Calculated properties

## delta-HfN, (001)-oriented surface, 9.0 Å thick film
r2SCAN meta-GGA results
density of states within about 0.2 eV of the Fermi level: 0.426 states/eV per atom

## InSbSTe₂ (R3m, #160), ultrathin sheet, 1 monolayer
PBE+D3(BJ) results
remark: doubtful
ionization potential: 5.7 eV

## zinc-blende GaP (F-43m, #216), (110)-oriented surface, 3.9 Å thick film
DFT (PBE) results
ionization potential: 5.6 eV
lab value: ionisation energy = 5.98 eV (single crystal, (110) face, 1x1 surface)

## ordered Ge₀.₂₅Si₀.₇₅O₂ (C2, #5), Sn replacing Si (site 1 of 2), site fraction 1/6
DFT-LDA results
remark: doubtful: it includes the strain energy of another functional's geometry
substitution energy: 5.2 eV

## AgBiCr₂O₈ (I-4, #82)
DFT (PBEsol) results
lattice constant a: 5.042 Å
lattice constant c: 11.54 Å
density: 6.211 g/cm³
mean distance to the nearest neighbour: 1.792 Å
mean distance from Cr to its 4 nearest neighbours: 1.661 Å
lab value: a = 5.106, c = 11.909 Å (diffraction)

## LiHf₂Rh₄In (R-3m, #166), neutral Rh vacancy (next to 4 Hf, 1 In, 3 Li and 6 Rh), supercell size: 32 atoms, reference: pure elements
DFT (PBEsol) results
formation energy: 2.6 eV

## MgCd₂SeTe₂ (P3m1, #156), (11-20)-oriented surface, 4.5 Å thick film
DFT-LDA results
remark: doubtful: it includes the strain energy of another functional's geometry
surface energy: 0.3 J/m²

## ordered Hg₀.₅Zn₀.₅Se₀.₅Te₀.₅ (R3m, #160)
DFT (PBEsol) results
lattice constant a: 4.315 Å
lattice constant c: 21.03 Å
density: 6.945 g/cm³
mean distance to the nearest neighbour: 2.538 Å
shortest distance between two atoms: 2.430 Å